Compound & Symmetry & System & measured & Theory & Remark & Result \\
\hline
C & R-3m & +3.6% uniaxial strain along [0001] & unstrained C (diamond, Fd-3m): highest zone-centre phonon 1332 cm⁻¹ (single crystal, Raman) & GFN1-xTB (tight binding) & doubtful: the k-mesh, or the interpolation on it, may be too coarse; without LO-TO splitting & highest-frequency Γ mode without LO–TO splitting 1513 1/cm \\
RbAuClF$_{2}$ & C2/m, monoclinic & - & - & r2SCAN meta-GGA & - & ρ$_{calc}$ 4.909 g/cm³; average nearest-neighbor distance 2.237 Å; lattice parameter a 9.726 Å; unit-cell parameter b 6.228 Å; c-axis length 8.543 Å; ∠(a, c) of the conventional cell 111.5 deg \\
Al$_{2}$S$_{2}$Se & Cc, monoclinic & - & - & GGA-PBEsol & - & total (electronic + ionic) dielectric constant 9.1 \\
CsMgAgSe$_{2}$ & Cmme, orthorhombic & - & - & DFT-LDA & doubtful & directionally averaged hole effective mass (harmonic mean) 0.701 mₑ \\
MgCaO$_{2}$ & R$\bar{3}$m, rhombohedral & - & - & r2SCAN meta-GGA & without LO-TO splitting & highest-frequency Γ mode without LO–TO splitting 529 1/cm \\
Fe$_{3}$Ge & Pm$\bar{3}$n, cubic & - & - & r2SCAN meta-GGA & - & heat of formation -0.07 eV per atom \\
HgSiF$_{6}$ (mercury(II) hexafluorosilicate) & R$\bar{3}$, rhombohedral & - & - & r²SCAN+D4+SOC & - & computed minimum direct band gap 3.916 eV \\
ordered Hf$_{0.75}$Ti$_{0.25}$O$_{2}$ & C2/m, monoclinic & -2.4% (001) biaxial strain & - & r²SCAN+D3(BJ) & - & cell volume per atom 11.7 Å³/atom \\
KAgSnF6 & P312 & - & - & DFT-LDA & - & average electronic part of the relative permittivity 2.117; zero-frequency electronic refractive index (directional average) 1.455 \\
K$_{2}$HfCl$_{2}$I$_{4}$ & C2/m, monoclinic & uniaxially strained by -1.2% along [001] & - & r2SCAN meta-GGA & without LO-TO splitting & highest-frequency Γ mode without LO–TO splitting 294 1/cm \\
Y$_{6}$SbAs$_{3}$Se$_{2}$ & C2, monoclinic & - & - & HSE06 hybrid DFT & - & cell volume per atom 25.1 Å³/atom \\
Ba$_{2}$In$_{2}$O$_{5}$ (barium indate) & Ima2, orthorhombic & +1% (001) biaxial strain & - & GGA-PBEsol & doubtful & total (electronic + ionic) dielectric constant 16.1 \\
NbPt$_{3}$S$_{8}$ & P$\bar{3}$m1, trigonal & - & - & rVV10 & - & heat of formation -0.54 eV per atom \\
Ti3AlN2 & P63/mmc & - & - & HSE06 hybrid DFT & - & density of electronic states g(E) within roughly 0.4 eV on either side of the Fermi level 0.361 states/eV per atom \\
Sr$_{3}$Fe$_{2}$O$_{5}$ & Immm, orthorhombic & at a pressure of 2 GPa & - & GGA-PBEsol & doubtful & wavenumber of the lowest-lying optical phonon at the Brillouin zone centre (negative if imaginary) 95.26 1/cm \\
Fe$_{2}$As (diiron arsenide) & P4/nmm, tetragonal & - & - & r2SCAN meta-GGA & - & net spin moment 1.83 μB per atom \\
Hf$_{4}$RhAu & P4/mmm, tetragonal & - & - & TM & - & cell volume per atom 19.1 Å³/atom \\
Ni$_{2}$CuAl$_{4}$ & I4/mmm, tetragonal & - & - & GGA-PBEsol & - & computed bandgap 0.00 eV \\
LaYMn2Co2P4 & C222 & - & - & r2SCAN meta-GGA & - & cell volume per atom 15.1 Å³/atom \\
CaPd$_{2}$PSb & I4mm, tetragonal & - & - & r²SCAN+rVV10 & - & cell volume per atom 19.5 Å³/atom \\
ScTiNO2 & I212121 & - & - & HSE06 hybrid DFT & - & computed bandgap 2.53 eV \\
ordered Cd$_{0.75}$Zn$_{0.25}$Te & Pm, monoclinic & - & - & r2SCAN meta-GGA & - & cell volume per atom 33.5 Å³/atom \\
V$_{2}$Ir$_{3}$Al & P4/mmm, tetragonal & - & - & DFT-LDA & doubtful: it includes the strain energy of another functional's geometry & heat of formation -0.61 eV per atom \\
rhombohedral Ag1 Cl6 In1 Li2 & R3, No. 146 & - & - & optB88-vdW & - & computed minimum direct band gap 2.152 eV \\
Y$_{3}$Se$_{2}$SF$_{3}$ & R32, rhombohedral & - & - & WC & - & directionally averaged hole effective mass (harmonic mean) 0.490 mₑ \\
rock-salt tantalum carbide & Fm$\bar{3}$m, cubic & - & volume 11.04 Å³/atom (diffraction) & HSE12s & - & cell volume per atom 11.0 Å³/atom \\
MoInO$_{4}$ & I4$_{1}$md, tetragonal & - & - & DFT-LDA & doubtful: it includes the strain energy of another functional's geometry & heat of formation -2.08 eV per atom \\
ZrV$_{3}$P$_{2}$ & I4mm, tetragonal & - & - & r2SCAN meta-GGA & without LO-TO splitting & highest-frequency Γ mode without LO–TO splitting 423 1/cm \\
ZnTe (zinc telluride) & P6$_{4}$22, hexagonal & sheared by +2.25% between the [0001] and [1$\bar{1}$00] axes & unstrained ZnTe (F-43m): band gap 2.26 eV & r2SCAN meta-GGA & - & computed minimum direct band gap 0.982 eV \\
ordered MgAs$_{0.5}$P$_{3.5}$ & P1, triclinic & -1% (001) biaxial strain & - & DFT-LDA & - & E(ε) − E(0) 1.394 meV/atom; mean biaxial stress (tension positive) -1.170 GPa \\
LaYAl$_{2}$ & Amm2, orthorhombic & - & - & GGA-PBEsol & - & compression modulus 53 GPa \\
FeAl (iron monoaluminide) & Imma, orthorhombic & at a pressure of 2 GPa & - & HSE06 hybrid DFT & doubtful: it relaxed to a cell whose proportions differ from the given one's by over 8% & wavenumber of the lowest-lying optical phonon at the Brillouin zone centre (negative if imaginary) 168.2 1/cm \\